Simulation summary

PBE run on InGaAlP3 (P3m1) finished: conduction-band effective mass = 0.11 m_0
r²SCAN run on Mg2ZnO3 (P-3m1) finished: static dielectric constant = 14
PBEsol run on spinel Y2CdS4 (Fd-3m), +3% biaxial strain in the (001) plane (remark: without LO-TO splitting) finished: maximum zone-center phonon frequency (no LO-TO splitting) = 320 cm^-1
PBEsol run on NiAgSi4 (P4/mmm), -3% biaxial strain in the (001) plane, other dimensions held finished: average DOS within approximately ±0.2 eV of the Fermi level = 0.342 states/eV per atom, average in-plane stress (tensile positive) = -8.523 GPa
rSCAN run on ordered Sn0.25Ge0.25Si0.5O2 (Imm2) (remark: doubtful: it includes the strain energy of another functional's geometry) finished: enthalpy of formation = -2.3 eV per atom
LDA (VWN) run on V3Re (P4/mmm) finished: average DOS within approximately ±0.2 eV of the Fermi level = 1.057 states/eV per atom, avg. Fermi velocity vF = 3.971 10⁵ m/s
PBEsol run on hexagonal Li3Sb (P63/mmc) finished: volume = 19 Å3/atom [measured: volume 19.88 Å³/atom (diffraction)]
PBEsol run on lanthanum vanadite (Imma) finished: average DOS within approximately ±0.2 eV of the Fermi level = 0.555 states/eV per atom, spin polarization around the Fermi energy = 95.32 %, largest on-site spin moment = 1.670 Bohr magnetons [measured: LaVO3 (distorted perovskite, Pnma): ordered moment 1.3 μB (for V, neutron scattering)]
PBE+D3(BJ) run on ordered W0.5Mo0.5S1.5Se0.5 (P3m1), -0.75% biaxial strain in the (0001) plane finished: strain along the (0001) plane normal = 0.268 %
PBE run on AuZn2InSe4 (I-42m) finished: volume = 26 Å3/atom
PET-MAD-S 1.6+D3(BJ) (machine-learned potential) run on wurtzite aluminum antimonide, -2.25% biaxial strain in the (10-10) plane, other dimensions held finished: strain energy per atom = 12.14 meV atom⁻¹, average in-plane stress (tensile positive) = -3.126 GPa
PBE run on hawleyite (cadmium sulfide), +1.5% biaxial strain in the (111) plane finished: volume = 27 Å3/atom [measured: unstrained CdS (F-43m): volume 24.81 Å³/atom (diffraction)]